LDA predicts that ordered Mg0.5Cd0.5Te (R3m) has a ΔEf of -0.60 eV atom⁻¹.
PBE predicts that lithium iron arsenate (I-4) has a calculated electronic band gap of 0.00 eV.
PBE gives rock salt niobium(IV) carbide (Fm-3m) (cell parameters taken from NbN) an average DOS within approximately ±0.2 eV of the Fermi level of 0.354 states/eV per atom and an average Fermi velocity of 8.308 10⁵ m/s.
AM05 gives Pt3Zn intermetallic (Pm-3m) (cell parameters taken from Ag3Zn) an average DOS within approximately ±0.2 eV of the Fermi level of 0.987 states/eV per atom and an average Fermi velocity of 4.009 10⁵ m/s.
r2SCAN+D4 gives Se (P3121) (remark: doubtful: it relaxed to a cell whose proportions differ from the given one's by over 8%) an elastic stiffness constant C33 of 86.88 GPa, an elastic stiffness constant C44 of 19.74 GPa, a Hill-averaged Poisson ratio of 0.266, a longitudinal wave velocity of the polycrystalline aggregate of 2.572 km s⁻¹, a transverse sound velocity vt of the polycrystalline aggregate of 1.452 km s⁻¹ and a Debye temperature derived from elastic moduli of 159.2 K. As measured, it has a C33 of 74.1 GPa, a C44 of 14.9 GPa (hexagonal, single crystal, 300 K), a Poisson's ratio of 0.27, a longitudinal speed of sound of 3350 m/s (293 K) and a Debye temperature of 152 K (calorimetric, limit T to 0 K). As measured, Se (amorphous) has a transverse speed of sound of 0.96 km/s (290 K).
revPBE+D3(BJ) predicts that Cd2SeTe (R3m) (-2% biaxial strain in the (0001) plane) (remark: without LO-TO splitting) has a highest-frequency Γ mode without LO–TO splitting of 188 cm^-1.
MACE-MPA-0 (machine-learned potential) gives Nb4VC2N3 (P-6m2) (remark: without LO-TO splitting) a highest-frequency Γ mode without LO–TO splitting of 598 cm^-1.
SevenNet-l3i5 (machine-learned potential) predicts that ScYTa2O8 (C2) has a ΔEf of -3.18 eV atom⁻¹.
MACE-MPA-0 (machine-learned potential) gives Al5Co3 (Im-3m) a Voigt–Reuss–Hill shear modulus of 68.88 GPa, an E_VRH of 180.2 GPa, an elastic stiffness constant C11 of 195.1 GPa, an elastic stiffness constant C12 of 137.0 GPa, an elastic stiffness constant C44 of 121.3 GPa and a Hill-averaged Poisson ratio of 0.308.
MACE-MPA-0 (machine-learned potential) gives Sn2Ge3Pb3 (P3m1) a Voigt–Reuss–Hill shear modulus of 5.20 GPa, an E_VRH of 14.80 GPa, an elastic stiffness constant C11 of 41.99 GPa, an elastic stiffness constant C12 of 26.88 GPa, an elastic stiffness constant C13 of 28.16 GPa and an elastic stiffness constant C33 of 35.26 GPa.
PBEsol predicts that magnesium zirconium nitride (MgZrN2) (R-3m) has a Voigt–Reuss–Hill shear modulus of 131.4 GPa, an E_VRH of 319.9 GPa, an elastic stiffness constant C11 of 437.8 GPa, an elastic stiffness constant C12 of 100.1 GPa and an elastic stiffness constant C13 of 71.86 GPa.
PBEsol gives yttrium aluminum nitride (YAl3N4) (Pm-3m) a softest optical mode frequency at q = 0 (negative if unstable) of -186.9 cm^-1 and a direction-averaged optical dielectric constant of 6.897.
PET-OMat-S (machine-learned potential) gives Mg3PtSe2Te2 (Pmmm) (remark: without LO-TO splitting) a highest-frequency Γ mode without LO–TO splitting of 267 cm^-1.
PBE predicts that ruthenium manganese sulfide (RuMnS4) (Cmmm) (remark: not the ground state) has a density of 4.581 g/cm^3, an average nearest-neighbour interatomic distance of 2.305 Å, a lattice parameter along the a axis of 7.605 Å, a cell parameter along the b axis of 7.606 Å, a lattice parameter c of 3.562 Å and an average of the 3 shortest interatomic distances from the S site of 2.318 Å.
GFN1-xTB (tight binding) predicts that tantalum tungsten sulfide (TaW3S8) (Pmm2) (at 2 GPa) has a calculated electronic band gap of 0.00 eV.
non-SCC DFTB (tight binding) predicts that hexagonal diamond (carbon) (biaxial ε∥ = -1.5%, (10-10) plane) has an E_strained − E_unstrained of 11.27 meV per atom and an average of the two in-plane principal stresses (tension taken as positive) of -21.89 GPa.
optB86b-vdW predicts that a sheet of MoSe2 (+2% uniaxial strain in its plane, at right angles to a shortest lattice vector) has a softest optical mode frequency at q = 0 (negative if unstable) of 161.9 cm^-1.
PBE predicts that ordered HgSe0.4Te0.6 (R3m) has a ΔEf of -0.15 eV atom⁻¹.
PBE predicts that Cu2ZnO4 (I41/amd) (+2% biaxial strain in the (110) plane, other dimensions held) has an E_strained − E_unstrained of 2.898 meV per atom and an average of the two in-plane principal stresses (tension taken as positive) of 2.790 GPa.
r²SCAN gives ordered Ga0.25Al0.75N (Pm) (biaxial ε∥ = +2%, (010) plane) a softest optical mode frequency at q = 0 (negative if unstable) of 178.1 cm^-1, a direction-averaged optical dielectric constant of 4.545 and a static refractive index n(0) averaged over directions of 2.132.
LDA predicts that In2PSb (P3m1) (-1% biaxial strain in the (0001) plane) has an average volume per atom of 28.6 Å^3/atom.
PBE+D3(BJ) gives Sn7ZnO8 (Pmm2) an average volume per atom of 17.4 Å^3/atom.
PBE predicts that wurtzite Si0.5Ge0.5 (P63mc) has a lattice parameter along the a axis of 3.941 Å, a lattice parameter c of 6.509 Å, a density of 3.821 g/cm^3 and an average nearest-neighbour interatomic distance of 2.418 Å.
HSE06@PBE predicts that 6H-silicon carbide (P63mc) (uniaxial strain ∥ [11-20]: +0.5%) has a calculated electronic band gap of 2.88 eV. As measured, unstrained SiC (α (mainly 6H), P63mc) has a band gap of 2.86 eV (298 K).